| Compound | Symmetry | System | Functional | Remark | Result | experiment |
|---|---|---|---|---|---|---|
| Na3 Ni3 O8 Pt1 | C2/m, monoclinic | start: HSE06 | G0W0@HSE06 | - | Eg (G0W0/HSE06) 1.74 eV; G0W0/HSE06 lowest spin-allowed direct bandgap 2.15 eV; spin splitting of the conduction band edge (HSE06+G0W0) 0.58 eV; valence band edge spin splitting (HSE06+G0W0) 0.16 eV | - |
| Ba2 Mn1 O6 Ti1 | Fm-3m, cubic | - | DFT-r2SCAN | - | formation enthalpy -2.96 eV per atom | - |
| Al1 Mg1 O4 Sc1 | R3m, rhombohedral | - | DFT-HSE06 | - | calculated Eg (direct) 6.13 eV; crystal density 3.54 g/cm^3; formation energy ΔEcp relative to the most competing phases 53 meV atom⁻¹ | - |
| Co2 Ge1 S6 Si1 | P4₂cm, tetragonal | - | DFT-r2SCAN | - | calculated band gap 0.96 eV | - |
| Eu1 Ge2 Ir1 | Cmcm, orthorhombic | - | DFT-r2SCAN | - | crystal density 9.91 g/cm^3; formation energy ΔEcp relative to the most competing phases -3 meV atom⁻¹; cohesive energy per atom 4.99 eV per atom; density of states at the Fermi energy 0.73 per eV per atom | - |
| Be4 Ga1 Rh1 | F-43m, cubic | - | DFT-PBE | - | crystal density 5.99 g/cm^3; cohesive energy per atom 4.26 eV per atom; density of states at the Fermi energy 0.12 per eV per atom | - |
| ReCoGa4 | F222 | - | DFT-r2SCAN | - | total magnetic moment per atom 0.00 μB/atom | - |
| F1 Ni2 O2 | C2/m, monoclinic | - | DFT-r2SCAN | - | average volume per atom 10.4 A^3/atom | - |
| ordered Mg₀.₈Cd₀.₂S | C2/m, monoclinic | - | r2SCAN+rVV10 | - | crystal density 3.41 g/cm^3; formation energy ΔEcp relative to the most competing phases 22 meV atom⁻¹; cohesive energy per atom 3.89 eV per atom | - |
| N1 O1 Pa1 | F-43m, cubic | - | DFT-r2SCAN | - | crystal density 11.01 g/cm^3; cohesive energy per atom 7.68 eV per atom | - |
| Cu3 S3 Se1 Ta1 | R3m, rhombohedral | - | DFT-HSE06 | - | calculated Eg (direct) 3.37 eV; crystal density 5.12 g/cm^3 | - |
| Na2CO3 | C2/m | - | DFT-PBE | - | average volume per atom 12.0 A^3/atom | volume 11.52 Å³/atom (diffraction) |
| Fe1 H2 Na1 O5 Te1 | Ima2, orthorhombic | - | r2SCAN+U | - | maximum atomic magnetic moment μ_max 4.06 Bohr magnetons; Js 0.00 T; energy gain of the FM state over the most stable alternative spin configuration -16 meV per magnetic atom | - |
| Cu2In2TiS4 | P42/mcm | - | r2SCAN+rVV10 | - | average volume per atom 21.4 A^3/atom | - |
| F6 Rb2 Si1 | P-3m1, trigonal | no spin | DFT-r2SCAN | - | formation enthalpy -3.41 eV per atom | F6 Rb2 Si1 (Fm-3m): formation enthalpy -2838 kJ/mol (single crystal, 298 K) |
| Hg7 Ni2 Pb5 Rh4 | Cm, monoclinic | - | r2SCAN+rVV10 | - | compression modulus 83 GPa | - |
| F8 Sn1 Zr1 | Cmmm, orthorhombic | - | r2SCAN+rVV10 | - | total magnetic moment per atom 0.00 μB/atom | - |
| Ba2 Cd1 Pb1 | Fm-3m, cubic | - | DFT-r2SCAN | - | average volume per atom 38.7 A^3/atom | - |
| Mg1 P2 Zn2 | P4₂/nmc, tetragonal | - | r2SCAN, on the structure from HSEsol, of the electrons alone, at long wavelengths | - | refractive index from the r2SCAN meta-GGA 2.982; r²SCAN-calculated refractive index anisotropy Δn 0.002 | - |
| Cr2 Mn1 O6 | P-1, triclinic | - | r2SCAN+U | - | formation energy ΔEcp relative to the most competing phases 35 meV atom⁻¹ | - |
| Al2 Mg2 N4 Sr1 | Cm, monoclinic | - | DFT-HSE06 | - | calculated band gap 3.70 eV | - |
| C1 Th6 Y2 | I4/mmm, tetragonal | - | r2SCAN+rVV10 | - | modulus of rigidity (G) 18 GPa; elastic modulus (E) 48 GPa | - |
| Pt2CuGa | I4/mmm | - | DFT-r2SCAN | - | crystal density 15.60 g/cm^3; cohesive energy per atom 5.04 eV per atom; density of states at the Fermi energy 0.24 per eV per atom | - |
| Ag2 Ba1 Bi2 Ca1 | P-3m1, trigonal | - | HSE06+D3 | - | average volume per atom 27.5 A^3/atom | - |
| Bi2 Co1 Ni1 O6 | I4mm, tetragonal | - | r2SCAN+U | - | crystal density 8.35 g/cm^3; formation energy ΔEcp relative to the most competing phases 129 meV atom⁻¹; density of states at the Fermi energy 0.18 per eV per atom | - |
| Cl6 Gd1 Na1 Rb2 | P2₁/c, monoclinic | - | DFT-r2SCAN | the magnetic order is undecided | total magnetic moment per atom 0.70 μB/atom | - |
| Be2 Cs1 O8 Rb1 V2 | P-3m1, trigonal | - | r2SCAN+rVV10 | - | average volume per atom 14.4 A^3/atom | - |
| Br4 Re1 | Cmmm, orthorhombic | - | r2SCAN+rVV10 | - | maximum atomic magnetic moment μ_max 1.68 Bohr magnetons; Js 0.00 T; magnitude of the spin polarisation of the Fermi-level density of states 0.0 %; energy gain of the FM state over the most stable alternative spin configuration -19.3 meV per magnetic atom | - |
| Bi2 Br4 O2 Pt1 | P2₁/m, monoclinic | - | DFT-HSE06 | - | calculated band gap 2.16 eV | - |
| Fe1 Li1 Mn2 O4 | I-42m, tetragonal | - | DFT-r2SCAN | - | average volume per atom 11.8 A^3/atom | - |
| TiSnF8 | Pmn21 | - | DFT-HSE06 | - | calculated Eg (direct) 5.99 eV | - |
| Ba2TiReO6 | P4/mmm | - | r2SCANh | - | maximum atomic magnetic moment μ_max 1.26 Bohr magnetons; Js 0.00 T; energy gain of the FM state over the most stable alternative spin configuration -456 meV per magnetic atom | - |